Computed values

Formula	Space group	System	Theory	Remark	Calculated band-gap energy [eV]	observed
La2SnGe2	P4/mbm, #127	-	DFT-PBEsol	-	0.00	-
RbC	Pnma, #62	-	DFT-r2SCAN	-	3.98	-
VSnS4	Imma	-	DFT (LDA)	-	0.00	-
YMn2PN	Cmcm, #63	-	DFT-PBEsol	doubtful: it relaxed to a cell whose proportions differ from the given one's by over 8%	0.00	-
MgRuNiGa	F-43m, #216	(110) face, t_film = 6.3 Å	HISS	-	0.00	-
TiRh2Si	I4/mmm, #139	(100) face, t_film = 7.8 Å	rVV10	-	0.00	-
RbFeS2	C2/c, #15	(001) face, t_film = 7.2 Å	DFT (LDA)	-	0.00	-
Y4ScAg5	P4/mmm, #123	-	HSE03	-	0.00	-
SrPd4Si4	I4/m, #87	(101) face, t_film = 8.0 Å	HISS	-	0.00	-
PdNi	-	(11-20) film, about 8 Å thick, with Pt for the outermost Pd	DFT-HSE06	-	0.00	-
ThPt2B2C	I4/mmm, #139	(100) face, t_film = 7.6 Å	DFT-PBEsol	-	0.00	bulk ThPt2B2C (LuNi2B2C type, I4/mmm): band gap = 0 eV (a metal, no gap)
SrPb2F6	Immm	(001) surface, 12.4 Å film	r2SCAN+rVV10	-	4.56	-
CdHg2ZnS4	I-42m, #121	(100) face, t_film = 14.3 Å	DFT-HSE06	-	1.55	-
V2AuS4	Imm2, #44	(110) face, t_film = 12.3 Å	DFT-HSE06	-	0.59	-
Fe7GaAl4	P-3m1, #164	(10-10) face, t_film = 3.5 Å	HISS	-	0.00	-
SrRh2As2	P21/c	(001) surface, 8.4 Å film	DFT-HSE06	-	0.00	-
PbSn4S5	I4	(100) surface, 13.7 Å film	HISS	doubtful: the cells may differ in a second way, such as a distortion that only some of them made, so their differences needn't come from the stated change	1.36	-
IrNiSi	F-43m, #216	-	BLYP	-	0.00	-
Co3CuAl2	P4mm, #99	(110) face, t_film = 5.9 Å	DFT-HSE06	-	0.00	-
Ba2Ni2Si3Ge	Pm, #6	-	DFT-HSE06	-	0.00	-
δ′-Ti2N	I41/amd, #141	(101) face, t_film = 14.9 Å	HISS	-	0.00	-
Pd2AgSn	Fm-3m, #225	-	PBEsol+DMFT	-	0.00	-
Zr2Ag2InSn3	Fmmm	-	DFT-HSE06	-	0.00	-
Y6In2C	Fm-3m, #225	(111) face, t_film = 22.4 Å	DFT-PBEsol	-	0.00	-
V11Ru	Immm, #71	(001) face, t_film = 18.7 Å	r2SCAN+SOC	-	0.00	-
Rh3PtAl4	P4/mmm, #123	(110) face, t_film = 4.1 Å	r2SCAN+SOC	-	0.00	-
Li2UBr6	C2/m, #12	-	N12	doubtful: the cells may be in different spin or electronic states, so their differences needn't come from the stated change	0.23	-
Zr4FeRu3Co16	P-43m, #215	-	DFT-r2SCAN	-	0.00	-
GeSi3	I-42d, #122	-	HSEsol+SOC	-	1.00	-
InNiSb	F-43m, #216	(110) face, t_film = 10.9 Å	DFT-r2SCAN	-	0.00	-
WRhPt	Imm2, #44	(110) face, t_film = 8.9 Å	HSE12s	-	0.00	-
BaH2TeO2F4	Pmn21, #31	(100) face, t_film = 12.3 Å	HISS	-	7.04	bulk BaH2TeO2F4 (Pmn21): optical gap = 5.9 eV